Computed values

Within GGA-PBEsol, Ca2SnZrO6 (Fm-3m) is found to have a calculated band gap Eg of 3.73 eV. Within GGA-PBEsol, In2NP (No. 160) is found to have an enthalpy of formation of 0.06 eV per atom. GeH4 (No. 63) was studied in r²SCAN, where its density of electronic states g(E) within roughly 0.2 eV on either side of the Fermi level equals 0.143 states/eV per atom. Cs2LiBiCl6 (P4/mmm) was studied in GGA-PBEsol, where its volumetric mass density equals 3.733 g cm⁻³, its average nearest-neighbor distance ⟨dNN⟩ equals 2.812 Å, its lattice parameter a equals 5.346 Å, its length of lattice vector c equals 10.81 Å and its mean bond length between the Cl site and its 2 nearest neighbours equals 2.683 Å. Within r²SCAN, NbSiC2 (No. 156) (ordered, space group P3m1, 38% unlike pairs) is found to have a density of electronic states g(E) within roughly 0.4 eV on either side of the Fermi level of 0.368 states/eV per atom. TiSiC2 (No. 186) was studied in GGA-PBEsol, where its orientationally averaged effective hole mass (harmonic average) equals 0.708 m_e. tetradymite-type Sb2SeTe2 (+2.4% [0001] uniaxial strain) was studied in PBE+D3(BJ), where its atomic volume equals 30.1 A^3/atom. In the lab, unstrained Sb2SeTe2 (R-3m) shows a volume of 30.32 Å³/atom (302 K, diffraction). Within GGA-PBE, HfWO4 (P21) (+3% biaxial strain in the (001) plane, other dimensions held) is found to have an energy relative to the unstrained structure of 28.55 meV atom⁻¹ and an average in-plane stress (σxx + σyy)/2 (tensile > 0) of 13.30 GPa. Within GGA-PBE, Er3Ni6As2P4 (No. 71) is found to have an atomic volume of 14.6 A^3/atom. BaAl2HfO6 (No. 121) was studied in revPBE, where its orientationally averaged effective hole mass (harmonic average) equals 1.001 m_e. Within LDA (VWN), SiC (No. 216) (at the lattice parameters of GeC) is found to have a calculated band gap Eg of 1.44 eV. As measured, unstrained SiC (beta, F-43m) has a band gap of 2.4 eV. Within GGA-PBE, PtNi7Si8 (Cm) (+1.5% uniaxial strain along [010]) is found to have a maximum first-shell Pt–neighbour separation r_max of 2.763 Å and an average lateral strain of -0.569 %. ScCu2 (No. 139) was studied in GGA-PBE, where its density of electronic states g(E) within roughly 0.2 eV on either side of the Fermi level equals 0.391 states/eV per atom and its average band velocity magnitude at EF equals 4.986 10⁵ m/s. CoPdPt (No. 107) was studied in MACE-MPA-0 (machine-learned potential) (remark: without LO-TO splitting), where its highest phonon wavenumber at q = 0 (without LO–TO splitting) equals 215 cm-1. InSb (Pmmn) (+1% biaxial strain in the (100) plane) was studied in revPBE+D3(BJ), where its atomic volume equals 27.5 A^3/atom. As measured, unstrained InSb (F-43m) has a volume of 33.85 Å³/atom (diffraction). Within GGA-PBEsol, NaZnBO3 (No. 15) is found to have an atomic volume of 10.1 A^3/atom.